{"compound": "W2P3", "space_group": "P-6m2", "method": "optPBE-vdW", "elastic modulus C33 [GPa]": 403.0, "elastic modulus C44 [GPa]": 93.83, "VRH Poisson's ratio": 0.274, "longitudinal wave speed cL in a polycrystal [km/s]": 5.581, "transverse elastic wave velocity in the polycrystal [km/s]": 3.115, "Debye temperature from elastic wave velocities [K]": 409.1}
{"compound": "ScSb2Se2S2Br", "space_group": "C2/m, monoclinic", "system": "+1% uniaxial strain along [010]", "method": "rVV10", "strain energy per atom [meV per atom]": 0.583, "tension-positive uniaxial stress [GPa]": 0.721}
{"compound": "Rb2LiYCl6", "space_group": "Fm-3m", "method": "DD-RSH-CAM", "theoretical band gap Eg [eV]": 8.5}
{"compound": "CoSnSb", "space_group": "F-43m, cubic", "method": "DFT (PBEsol)", "DOS near EF (about ±0.2 eV) [states/eV per atom]": 0.530, "mean Fermi speed [10⁵ m/s]": 4.582, "Voigt–Reuss–Hill shear modulus [GPa]": 28.35, "Young's modulus (Voigt–Reuss–Hill average) [GPa]": 78.19, "elastic modulus C11 [GPa]": 182.7, "elastic modulus C12 [GPa]": 70.31}
{"compound": "LaCuGa2Al", "space_group": "I-4m2, tetragonal", "method": "DFT-LDA", "V/N [Å³ per atom]": 18}
{"compound": "Co2PtNiAl2", "space_group": "P-4m2", "method": "DFT (PBEsol)", "length of lattice vector a [Å]": 3.879, "c [Å]": 5.534, "theoretical density [g/cm3]": 8.489, "average nearest-neighbour interatomic distance [Å]": 2.369, "mean bond length at the Al site for 8-fold coordination [Å]": 2.383}
{"compound": "CrSn2", "space_group": "I4/mmm, tetragonal", "method": "DFT (PBEsol)", "formation energy [eV atom⁻¹]": 0.3}
{"compound": "RbNaTa2O6", "space_group": "Fm-3m", "method": "HSE06 hybrid DFT", "formation energy [eV atom⁻¹]": -2.7}
{"compound": "CoBiS", "space_group": "Pmn21, orthorhombic", "method": "HSEsol", "lowest zone-center optical phonon frequency (negative if imaginary) [cm⁻¹]": 93.79}
{"compound": "rhombohedral nickel trifluoride", "space_group": "R-3c, rhombohedral", "method": "rMS-RPBEl", "maximum atom-resolved spin moment [μB]": 0.945}
{"compound": "Hf2NbC3", "space_group": "P-3m1", "method": "MACE-MPA-0 (machine-learned potential)", "formation energy [eV atom⁻¹]": -0.9}
{"compound": "Na2CuAs", "space_group": "Cmcm, orthorhombic", "method": "r2SCANh", "theoretical band gap Eg [eV]": 1.4}
{"compound": "SnPbAuI7", "space_group": "P1", "method": "DFT-LDA", "remark": "doubtful", "hole eff. mass (directional harmonic avg.) [m0]": 0.762}
{"compound": "SnSe2 (tin diselenide)", "space_group": "R-3m, rhombohedral", "system": "at 4.5 GPa", "method": "rVV10", "lowest zone-center optical phonon frequency (negative if imaginary) [cm⁻¹]": 102.3}
{"compound": "Ti3Ru2In3", "space_group": "P-62m, hexagonal", "method": "DFT (PBEsol)", "DOS near EF (about ±0.2 eV) [states/eV per atom]": 0.756, "Voigt–Reuss–Hill shear modulus [GPa]": 62.72, "Young's modulus (Voigt–Reuss–Hill average) [GPa]": 164.0, "elastic modulus C11 [GPa]": 238.0, "elastic modulus C12 [GPa]": 109.7, "elastic modulus C13 [GPa]": 86.15}
{"compound": "TiVTa6", "space_group": "P4/mmm, tetragonal", "method": "HSE06 hybrid DFT", "DOS near EF (about ±0.2 eV) [states/eV per atom]": 1.221}
{"compound": "AlScGe2O7", "space_group": "C2", "method": "r2SCAN meta-GGA", "theoretical density [g/cm3]": 4.399, "average nearest-neighbour interatomic distance [Å]": 1.787, "length of lattice vector a [Å]": 6.345, "b [Å]": 8.341, "c [Å]": 4.789, "conventional unit-cell parameter β [degrees]": 101.3}
{"compound": "MgHgTe2", "space_group": "R3m", "method": "revM06", "V/N [Å³ per atom]": 34}
{"compound": "Sc2PC", "space_group": "R-3m", "system": "on the lattice of Sc2PO", "method": "DFT (PBEsol)", "basal-plane resistivity scaling figure of merit (ρ0λ) [10⁻¹⁶ Ω m²]": 9.303, "(ρλ)_c [10⁻¹⁶ Ω m²]": 11.83}
{"compound": "WNbS3Te", "space_group": "P3m1, trigonal", "method": "PBEsol+SOC", "DOS near EF (about ±0.2 eV) [states/eV per atom]": 0.505}
{"compound": "AlPS2Se2", "space_group": "C2, monoclinic", "method": "DFT-LDA", "remark": "doubtful: it includes the strain energy of another functional's geometry", "formation energy [eV atom⁻¹]": -0.5}
{"compound": "ordered In0.4Al0.6P", "space_group": "I-4m2, tetragonal", "system": "at 2 GPa", "method": "PBE0", "theoretical band gap Eg [eV]": 2.7}
{"compound": "Cd2Zn5Se7", "space_group": "R3m", "method": "Stillinger-Weber (force field)", "lowest zone-center optical phonon frequency (negative if imaginary) [cm⁻¹]": 29.14}
{"compound": "Ga3AlP2Sb2", "space_group": "P3m1, trigonal", "method": "HSE06 hybrid DFT", "remark": "without LO-TO splitting", "highest phonon wavenumber at q = 0 (without LO–TO splitting) [cm⁻¹]": 434}
{"compound": "LaLiZn2Al", "space_group": "Imm2", "method": "r2SCAN+D3(BJ)", "DOS near EF (about ±0.2 eV) [states/eV per atom]": 0.701}
{"compound": "LiGaF4", "space_group": "Cmmm, orthorhombic", "method": "DFT (PBEsol)", "V/N [Å³ per atom]": 11}
{"compound": "Y2Ni3P4", "space_group": "P-4m2, tetragonal", "method": "PET-OMat-S (machine-learned potential)", "Voigt–Reuss–Hill shear modulus [GPa]": 80.94, "Young's modulus (Voigt–Reuss–Hill average) [GPa]": 201.2, "elastic modulus C11 [GPa]": 237.1, "elastic modulus C12 [GPa]": 66.02, "elastic modulus C13 [GPa]": 88.49, "elastic modulus C33 [GPa]": 215.3}
{"compound": "Pt2In2B", "space_group": "Immm, orthorhombic", "method": "r2SCAN+SOC", "DOS near EF (about ±0.2 eV) [states/eV per atom]": 0.297}
{"compound": "orthorhombic PtSi", "space_group": "Pnma", "system": "+1.5% biaxial strain in the (100) plane", "method": "DFT (PBEsol)", "V/N [Å³ per atom]": 15, "measured": "unstrained PtSi (Pnma): volume = 14.95 Å³/atom (diffraction)"}
{"compound": "L21 MnCo2Si", "system": "+0.5% biaxial strain in the (001) plane", "method": "r2SCAN meta-GGA", "V/N [Å³ per atom]": 11, "measured": "unstrained MnCo2Si (Fm-3m): volume = 11.09 Å³/atom (diffraction)"}
{"compound": "ordered Sc0.5Al0.5N", "space_group": "R-3m, rhombohedral", "system": "-2.4% uniaxial strain along [11-20]", "method": "WC", "strain energy per atom [meV per atom]": 7.708, "tension-positive uniaxial stress [GPa]": -10.78}
{"compound": "K2Na2TiTe4", "space_group": "C222", "system": "+1% biaxial strain in the (100) plane", "method": "vdW-DF3-opt2", "theoretical band gap Eg [eV]": 1.3}